orthorhombic MgSiN$_{2}$ [#33] | SevenNet-l3i5 (machine-learned potential) | V/N 10.9 Å^3/atom
Bi4Sb4Se6Te5S [Pm] | PET-MAD-S 1.6+D3(BJ) (machine-learned potential) | V/N 30.1 Å^3/atom
zinc-blende CdTe | PET-MAD-S 1.6 (machine-learned potential) | V/N 35.2 Å^3/atom; vs experiment: volume 34.01 Å³/atom (diffraction)
hexagonal NiFe$_{2}$Co [#187] | PET-OMat-S (machine-learned potential) | V/N 11.2 Å^3/atom
orthorhombic LaVN$_{2}$F$_{2}$ [#74] | PET-MAD-S 1.6 (machine-learned potential) | V/N 16.3 Å^3/atom
cubic ordered Mg$_{0.75}$Cd$_{0.25}$O [#221] | PBEsol | V/N 10.6 Å^3/atom
MgZnTe2 [Cm] | PET-OMat-S (machine-learned potential) | V/N 32.0 Å^3/atom
NiPtPdAu [Cm] | MACE-MPA-0 (machine-learned potential) | V/N 15.2 Å^3/atom
monoclinic Al$_{6}$As$_{3}$SbP$_{2}$ [#8] | PBEsol | V/N 23.0 Å^3/atom
triclinic Mg$_{4}$Ge$_{2}$SnSiN$_{8}$ [#1] | PBE | V/N 12.3 Å^3/atom
B1 PbS | PBE | V/N 27.0 Å^3/atom; vs experiment: volume 25.98 Å³/atom (200 K, diffraction)
tetragonal NiAgCu$_{2}$ [#119] | PET-OMat-S (machine-learned potential) | V/N 13.0 Å^3/atom
hcp Al [P63/mmc] | LDA | V/N 15.8 Å^3/atom; vs experiment: Al (Fm-3m): volume 16.41 Å³/atom (diffraction)
tetragonal YRu$_{2}$P$_{2}$ [#139] | MACE-MPA-0 (machine-learned potential) | V/N 15.9 Å^3/atom
monoclinic ordered SnSe$_{0.75}$S$_{1.25}$ [#8] | PBE+D3(BJ) | V/N 23.6 Å^3/atom
monoclinic In$_{3}$Ga$_{3}$S$_{2}$Se$_{4}$ [#8] | PBE+D3(BJ) | V/N 25.7 Å^3/atom